Computed values

crystal & space group & case & theory & remark & result & experiment \\
\hline
MgHOF & Pnma & - & r²SCAN & - & unit cell dimension a 10.06 Å; lattice constant b 3.072 Å; c lattice constant 4.588 Å & a = 10.13, b = 3.072, c = 4.676 Å (diffraction, on the paper's own axes) \\
Ga2PSb & #122 & - & r²SCAN & - & unit cell dimension a 5.795 Å; c lattice constant 11.49 Å & - \\
Sc2Te & #139 & - & r²SCAN & - & unit cell dimension a 4.112 Å; c lattice constant 16.07 Å & - \\
Ti4Fe3Pd & P4/mmm & - & r²SCAN & doubtful & unit cell dimension a 4.285 Å; c lattice constant 6.119 Å & - \\
ScIn3GaN5 & #44 & aluminum replacing indium (site 1 of 3), 1 in every 15 substituted & r²SCAN & - & unit cell dimension a 3.427 Å; lattice constant b 3.430 Å; c lattice constant 24.20 Å; mean dopant–neighbour distance over the 4 closest atoms 1.918 Å; ΔV/V (per-atom volumes) -1.618 % & - \\
La6PtSe3S2 & #2 & - & r²SCAN & - & unit cell dimension a 4.206 Å; lattice constant b 8.598 Å; c lattice constant 9.661 Å & - \\
Cd4Zn2S5Se & P3m1 & Au substituting for Cd (site 1 of 4), 1 in 12 & r²SCAN & - & unit cell dimension a 4.031 Å; c lattice constant 20.25 Å; mean dopant–neighbour distance over the 4 closest atoms 2.532 Å; ΔV/V (per-atom volumes) -0.845 % & - \\
LiRaAgAs2 & I-4m2 & S substituting for As, 1 in 10 & r²SCAN & - & unit cell dimension a 4.608 Å; c lattice constant 11.20 Å; mean dopant–neighbour distance over the 5 closest atoms 2.773 Å; ΔV/V (per-atom volumes) 0.297 % & - \\